Simulation summary

With rSCAN, we obtain for a nanosheet of Ga<sub>2</sub>TeSe (R3m) (layer count 1) (remark: doubtful) an electron affinity of 3.70 eV.
Calculations on a nanosheet of chromium thiophosphate (CrPS<sub>4</sub>) with LAK yield an electron affinity of 4.62 eV.
With GGA-PBEsol, we obtain for the (11-20) surface of GaAlNP (P3m1) (5.3 Å film) an electron affinity of 4.42 eV.
Calculations on the (010) surface of Au2O3 (Fdd2) (12.8 Å film) with GGA-PBEsol yield an electron affinity of 6.32 eV.
Calculations on the (110) surface of zinc-blende GaP (F-43m) (3.9 Å film) with revPBE yield an electron affinity of 3.58 eV. Measurements on the (110) surface of GaP (F-43m) find an electron affinity of 3.74 eV ((110) face, photoemission ionisation energy less the band gap).
With GGA-PBEsol, we obtain for a HfZr<sub>2</sub>S<sub>6</sub>(10-10) slab (P-3m1) (8.1 Å thick layer) an electron affinity of 5.52 eV.
With HSE06@PBE, we obtain for a MgBe<sub>2</sub>As<sub>2</sub>(11-20) slab (P-3m1) (15.1 Å thick layer) an electron affinity of 3.49 eV.
Calculations on a sheet of GeSb2Se2Te2 (R3m) (1 layer) with LDA (remark: doubtful) yield an electron affinity of 4.20 eV.
Calculations on the (11-20) surface of CuPt-ordered InGaAs2 (R3m) (6.2 Å film) with SCAN yield an electron affinity of 4.66 eV.
Calculations on the (100) surface of CsPbBr3 (I4/mcm) (11.9 Å film) with LDA yield an electron affinity of 3.85 eV.
With r²SCAN+D3(BJ), we obtain for a nanosheet of shcherbinaite (vanadium pentoxide) (layer count 2) an electron affinity of 6.86 eV. In experiments on V2O5 (Pmmn), the electron affinity is 6.46 eV.
Calculations on Si at the Ge position (SiGe) in a sheet of Sb<sub>2</sub>Ge<sub>3</sub>O<sub>9</sub> (1 in every 6 substituted) with revTPSS yield an electron affinity of 2.09 eV.
With PBE+D3(BJ), we obtain for a GeSiO<sub>4</sub>(001) slab (P-42<sub>1</sub>m) (16.7 Å thick layer) an electron affinity of 5.21 eV.
Calculations on a sheet of GeP (C2/m) (2 layers) with PBE+D3 yield an electron affinity of 4.40 eV.
With GGA-PBE, we obtain for a nanosheet of Sn<sub>2</sub>GeSb<sub>6</sub>Se<sub>6</sub>Te<sub>6</sub> (remark: doubtful) an electron affinity of 4.71 eV.
Calculations on a sheet of Pb2SO with HSE06 yield an electron affinity of 2.73 eV.
With r²SCAN, we obtain for the (11-20) surface plane of ordered In0.25Ga0.25Al0.5P (No. 160) (slab thickness = 5.9 Å) an electron affinity of 4.95 eV.
With r²SCAN+rVV10, we obtain for a Mg<sub>2</sub>BeCd<sub>2</sub>Te<sub>5</sub>(11-20) slab (R3m) (4.5 Å thick layer) an electron affinity of 3.15 eV.
With rSCAN, we obtain for a B<sub>2</sub>NP(11-20) slab (R3m) (8.6 Å thick layer) an electron affinity of 4.49 eV.
Calculations on a (100) slab of Cu<sub>3</sub>In<sub>2</sub>AlO<sub>6</sub> (approximately 14 Å thick, indexed in the unit cell of the ordered structure) with HSE06 yield an electron affinity of 5.26 eV.
Calculations on a (110) film of ZnSe (about 10 Å thick, with S for the outermost Se) with revPBE yield an electron affinity of 3.81 eV.
Calculations on a nanosheet of molybdenum disulfide (MoS<sub>2</sub>) with GGA-PBEsol yield an electron affinity of 4.18 eV.
With r²SCAN+D3(BJ), we obtain for a nanosheet of SnSSe (P2<sub>1</sub>/m) (layer count 2) an electron affinity of 5.22 eV.
With GGA-PBE, we obtain for a K<sub>2</sub>NaCl<sub>3</sub>(11-20) slab (P-3m1) (8.6 Å thick layer) an electron affinity of 1.62 eV.